DFT results

Within Boltzmann equation in PET-OMat, on a structure that the potential relaxed and DFT didn't, CrBeLuO4 (Pnma, #62) (temperature: 300) (remark: without scattering by spins) is found to have an average lattice thermal conductivity at 300 K from the Boltzmann transport equation with a machine-learned potential of 14.62 W/(m·K), a lattice thermal conductivity along the most conductive direction at 300 K from the Boltzmann transport equation with a machine-learned potential of 18.33 W/(m·K), a lowest principal lattice thermal conductivity (LTC) at 300 K from a phonon BTE calculation with a machine learning potential (MLP) of 10.60 W/(m·K), a lattice thermal conductivity anisotropy ratio κ_max/κ_min at 300 K (BTE, machine-learned potential) of 1.73, an average isotopically pure lattice thermal conductivity at 300 K (BTE, machine-learning potential) of 14.67 W/(m·K) and a 300 K lattice thermal conductivity (LTC) along a from the Peierls–Boltzmann equation using a machine-learned potential of 14.91 W/(m·K). Cu2SiO3 (Cmc21, #36) (temperature: 300) was studied in Boltzmann equation in PET-MAD, on a structure that the potential relaxed and DFT didn't, where its average lattice thermal conductivity at 300 K from the Boltzmann transport equation with a machine-learned potential equals 3.63 W/(m·K), its lattice thermal conductivity along the most conductive direction at 300 K from the Boltzmann transport equation with a machine-learned potential equals 4.04 W/(m·K), its lowest principal lattice thermal conductivity (LTC) at 300 K from a phonon BTE calculation with a machine learning potential (MLP) equals 3.04 W/(m·K), its lattice thermal conductivity anisotropy ratio κ_max/κ_min at 300 K (BTE, machine-learned potential) equals 1.33, its average isotopically pure lattice thermal conductivity at 300 K (BTE, machine-learning potential) equals 3.65 W/(m·K) and its average fractional linewidth Γ/ω at T = 300 K from the phonon BTE with an ML potential equals 2.93 %. Within Boltzmann equation in PET-MAD, on a structure that the potential relaxed and DFT didn't, TiGeO4 (Cmmm, #65) (temperature: 300, grain: 20) is found to have an average lattice thermal conductivity at 300 K from the Boltzmann transport equation with a machine-learned potential of 17.86 W/(m·K), a lattice thermal conductivity along the most conductive direction at 300 K from the Boltzmann transport equation with a machine-learned potential of 25.27 W/(m·K), a lowest principal lattice thermal conductivity (LTC) at 300 K from a phonon BTE calculation with a machine learning potential (MLP) of 12.80 W/(m·K), a lattice thermal conductivity anisotropy ratio κ_max/κ_min at 300 K (BTE, machine-learned potential) of 1.97, an average isotopically pure lattice thermal conductivity at 300 K (BTE, machine-learning potential) of 18.15 W/(m·K) and an average fractional linewidth Γ/ω at T = 300 K from the phonon BTE with an ML potential of 2.46 %. Ga2CdGeN4 (Pmn21, #31) (temperature: 300) was studied in Boltzmann equation in PET-MAD, on a structure that the potential relaxed and DFT didn't, where its average lattice thermal conductivity at 300 K from the Boltzmann transport equation with a machine-learned potential equals 42.88 W/(m·K), its lattice thermal conductivity along the most conductive direction at 300 K from the Boltzmann transport equation with a machine-learned potential equals 46.89 W/(m·K), its lowest principal lattice thermal conductivity (LTC) at 300 K from a phonon BTE calculation with a machine learning potential (MLP) equals 39.84 W/(m·K), its lattice thermal conductivity anisotropy ratio κ_max/κ_min at 300 K (BTE, machine-learned potential) equals 1.18, its average isotopically pure lattice thermal conductivity at 300 K (BTE, machine-learning potential) equals 45.86 W/(m·K) and its average fractional linewidth Γ/ω at T = 300 K from the phonon BTE with an ML potential equals 0.40 %. CaLiN (P42/mmc, #131) (temperature: 300) was studied in Boltzmann equation in PET-MAD, on a structure that the potential relaxed and DFT didn't, where its average lattice thermal conductivity at 300 K from the Boltzmann transport equation with a machine-learned potential equals 12.63 W/(m·K), its lattice thermal conductivity along the most conductive direction at 300 K from the Boltzmann transport equation with a machine-learned potential equals 13.95 W/(m·K), its lowest principal lattice thermal conductivity (LTC) at 300 K from a phonon BTE calculation with a machine learning potential (MLP) equals 10.00 W/(m·K), its lattice thermal conductivity anisotropy ratio κ_max/κ_min at 300 K (BTE, machine-learned potential) equals 1.40, its average isotopically pure lattice thermal conductivity at 300 K (BTE, machine-learning potential) equals 13.10 W/(m·K) and its average fractional linewidth Γ/ω at T = 300 K from the phonon BTE with an ML potential equals 1.74 %. Within Boltzmann equation in PET-MAD, on a structure that the potential relaxed and DFT didn't, Ga3PTe3 (Cc, #9) (temperature: 300) is found to have an average lattice thermal conductivity at 300 K from the Boltzmann transport equation with a machine-learned potential of 5.46 W/(m·K), a lattice thermal conductivity along the most conductive direction at 300 K from the Boltzmann transport equation with a machine-learned potential of 6.25 W/(m·K), a lowest principal lattice thermal conductivity (LTC) at 300 K from a phonon BTE calculation with a machine learning potential (MLP) of 3.95 W/(m·K), a lattice thermal conductivity anisotropy ratio κ_max/κ_min at 300 K (BTE, machine-learned potential) of 1.58, an average isotopically pure lattice thermal conductivity at 300 K (BTE, machine-learning potential) of 5.61 W/(m·K) and an average fractional linewidth Γ/ω at T = 300 K from the phonon BTE with an ML potential of 0.78 %. Within Boltzmann equation in PET-MAD, on a structure that the potential relaxed and DFT didn't, alpha-Ga4GeO8 (temperature: 300) is found to have an average lattice thermal conductivity at 300 K from the Boltzmann transport equation with a machine-learned potential of 14.98 W/(m·K), a lattice thermal conductivity along the most conductive direction at 300 K from the Boltzmann transport equation with a machine-learned potential of 22.33 W/(m·K), a lowest principal lattice thermal conductivity (LTC) at 300 K from a phonon BTE calculation with a machine learning potential (MLP) of 8.89 W/(m·K), a lattice thermal conductivity anisotropy ratio κ_max/κ_min at 300 K (BTE, machine-learned potential) of 2.51, an average isotopically pure lattice thermal conductivity at 300 K (BTE, machine-learning potential) of 15.16 W/(m·K) and an average fractional linewidth Γ/ω at T = 300 K from the phonon BTE with an ML potential of 1.43 %. Within Boltzmann equation in PET-MAD, on a structure that the potential relaxed and DFT didn't, Al4Ga2O9 (C2/m, #12) (temperature: 300) is found to have an average lattice thermal conductivity at 300 K from the Boltzmann transport equation with a machine-learned potential of 14.85 W/(m·K), an average isotopically pure lattice thermal conductivity at 300 K (BTE, machine-learning potential) of 14.95 W/(m·K), an average fractional linewidth Γ/ω at T = 300 K from the phonon BTE with an ML potential of 1.14 %, a ratio of coherences' conductivity κC to total lattice thermal conductivity at 300 K (Boltzmann equation, machine-learned force field) of 5.61 %, a fractional four-phonon scattering rate Γ4/Γ_tot of heat-carrying phonons at 300 K from the Boltzmann transport equation (BTE) using an ML interatomic potential of 4.5 % and a mean free path above which phonons carry half of the heat at 300 K (Boltzmann transport, machine-learned potential) of 69.4 nm. Within Boltzmann equation in PET-MAD, on a structure that the potential relaxed and DFT didn't, germanium dioxide (P2/m, #10) (temperature: 300) is found to have an average lattice thermal conductivity at 300 K from the Boltzmann transport equation with a machine-learned potential of 26.71 W/(m·K), a lattice thermal conductivity along the most conductive direction at 300 K from the Boltzmann transport equation with a machine-learned potential of 43.78 W/(m·K), a lowest principal lattice thermal conductivity (LTC) at 300 K from a phonon BTE calculation with a machine learning potential (MLP) of 16.40 W/(m·K), a lattice thermal conductivity anisotropy ratio κ_max/κ_min at 300 K (BTE, machine-learned potential) of 2.67, an average isotopically pure lattice thermal conductivity at 300 K (BTE, machine-learning potential) of 28.09 W/(m·K) and an average fractional linewidth Γ/ω at T = 300 K from the phonon BTE with an ML potential of 0.89 %. When GeO2 (P42/mnm) is measured, the thermal conductivity is 52.9 W/(m K) (film, 1100 nm, along c, 300 K, time-domain thermoreflectance). BeHgSe2 (I-42d, #122) (temperature: 300) was studied in Boltzmann equation in PET-MAD, on a structure that the potential relaxed and DFT didn't, where its average lattice thermal conductivity at 300 K from the Boltzmann transport equation with a machine-learned potential equals 1.27 W/(m·K), its average isotopically pure lattice thermal conductivity at 300 K (BTE, machine-learning potential) equals 1.27 W/(m·K), its average fractional linewidth Γ/ω at T = 300 K from the phonon BTE with an ML potential equals 3.42 %, its ratio of coherences' conductivity κC to total lattice thermal conductivity at 300 K (Boltzmann equation, machine-learned force field) equals 9.82 %, its fractional four-phonon scattering rate Γ4/Γ_tot of heat-carrying phonons at 300 K from the Boltzmann transport equation (BTE) using an ML interatomic potential equals 20.1 % and its mean free path above which phonons carry half of the heat at 300 K (Boltzmann transport, machine-learned potential) equals 32.0 nm. Cs3RbHf2O6 (Ama2) (temperature: 300) was studied in Boltzmann equation in PET-MAD, on a structure that the potential relaxed and DFT didn't, where its average lattice thermal conductivity at 300 K from the Boltzmann transport equation with a machine-learned potential equals 0.98 W/(m·K), its lattice thermal conductivity along the most conductive direction at 300 K from the Boltzmann transport equation with a machine-learned potential equals 1.72 W/(m·K), its lowest principal lattice thermal conductivity (LTC) at 300 K from a phonon BTE calculation with a machine learning potential (MLP) equals 0.58 W/(m·K), its lattice thermal conductivity anisotropy ratio κ_max/κ_min at 300 K (BTE, machine-learned potential) equals 2.96, its average isotopically pure lattice thermal conductivity at 300 K (BTE, machine-learning potential) equals 0.98 W/(m·K) and its average fractional linewidth Γ/ω at T = 300 K from the phonon BTE with an ML potential equals 4.90 %. tungsten ditelluride (P63/mmc, #194) (temperature: 300, grain: 50) was studied in Boltzmann equation in PET-MAD, on a structure that the potential relaxed and DFT didn't, where its average lattice thermal conductivity at 300 K from the Boltzmann transport equation with a machine-learned potential equals 4.58 W/(m·K), its average isotopically pure lattice thermal conductivity at 300 K (BTE, machine-learning potential) equals 4.64 W/(m·K), its average fractional linewidth Γ/ω at T = 300 K from the phonon BTE with an ML potential equals 4.31 %, its ratio of coherences' conductivity κC to total lattice thermal conductivity at 300 K (Boltzmann equation, machine-learned force field) equals 0.78 %, its fractional four-phonon scattering rate Γ4/Γ_tot of heat-carrying phonons at 300 K from the Boltzmann transport equation (BTE) using an ML interatomic potential equals 12.4 % and its mean free path above which phonons carry half of the heat at 300 K (Boltzmann transport, machine-learned potential) equals 35.8 nm. Within Boltzmann equation in PET-MAD, on a structure that the potential relaxed and DFT didn't, YSiO (R-3m, #166) (temperature: 300) is found to have an average lattice thermal conductivity at 300 K from the Boltzmann transport equation with a machine-learned potential of 14.26 W/(m·K), a lattice thermal conductivity along the most conductive direction at 300 K from the Boltzmann transport equation with a machine-learned potential of 17.27 W/(m·K), a lowest principal lattice thermal conductivity (LTC) at 300 K from a phonon BTE calculation with a machine learning potential (MLP) of 8.23 W/(m·K), a lattice thermal conductivity anisotropy ratio κ_max/κ_min at 300 K (BTE, machine-learned potential) of 2.10, an average isotopically pure lattice thermal conductivity at 300 K (BTE, machine-learning potential) of 14.38 W/(m·K) and an average fractional linewidth Γ/ω at T = 300 K from the phonon BTE with an ML potential of 0.99 %. MnGe4Te2 (P-3m1, #164) (temperature: 300) was studied in Boltzmann equation in PET-OMat, on a structure that the potential relaxed and DFT didn't (remark: without scattering by electrons or spins; metallic, and in good metals electrons carry most of the heat; the lattice part leaves out scattering by electrons, so may be too high), where its average lattice thermal conductivity at 300 K from the Boltzmann transport equation with a machine-learned potential equals 5.27 W/(m·K), its lattice thermal conductivity along the most conductive direction at 300 K from the Boltzmann transport equation with a machine-learned potential equals 6.33 W/(m·K), its lowest principal lattice thermal conductivity (LTC) at 300 K from a phonon BTE calculation with a machine learning potential (MLP) equals 3.15 W/(m·K), its lattice thermal conductivity anisotropy ratio κ_max/κ_min at 300 K (BTE, machine-learned potential) equals 2.01, its average isotopically pure lattice thermal conductivity at 300 K (BTE, machine-learning potential) equals 5.51 W/(m·K) and its 300 K lattice thermal conductivity (LTC) along a from the Peierls–Boltzmann equation using a machine-learned potential equals 6.33 W/(m·K). LiNaK4P18 (P1, #1) (temperature: 300) was studied in Boltzmann equation in PET-MAD, on a structure that the potential relaxed and DFT didn't, where its average lattice thermal conductivity at 300 K from the Boltzmann transport equation with a machine-learned potential equals 0.27 W/(m·K), its lattice thermal conductivity along the most conductive direction at 300 K from the Boltzmann transport equation with a machine-learned potential equals 0.29 W/(m·K), its lowest principal lattice thermal conductivity (LTC) at 300 K from a phonon BTE calculation with a machine learning potential (MLP) equals 0.25 W/(m·K), its lattice thermal conductivity anisotropy ratio κ_max/κ_min at 300 K (BTE, machine-learned potential) equals 1.17, its average isotopically pure lattice thermal conductivity at 300 K (BTE, machine-learning potential) equals 0.27 W/(m·K) and its average fractional linewidth Γ/ω at T = 300 K from the phonon BTE with an ML potential equals 7.72 %. InAgTi (F-43m, #216) (temperature: 300) was studied in Boltzmann equation in PET-MAD, on a structure that the potential relaxed and DFT didn't, where its average lattice thermal conductivity at 300 K from the Boltzmann transport equation with a machine-learned potential equals 6.08 W/(m·K), its lattice thermal conductivity along the most conductive direction at 300 K from the Boltzmann transport equation with a machine-learned potential equals 6.08 W/(m·K), its lowest principal lattice thermal conductivity (LTC) at 300 K from a phonon BTE calculation with a machine learning potential (MLP) equals 6.08 W/(m·K), its lattice thermal conductivity anisotropy ratio κ_max/κ_min at 300 K (BTE, machine-learned potential) equals 1.00, its average isotopically pure lattice thermal conductivity at 300 K (BTE, machine-learning potential) equals 6.11 W/(m·K) and its average fractional linewidth Γ/ω at T = 300 K from the phonon BTE with an ML potential equals 1.50 %.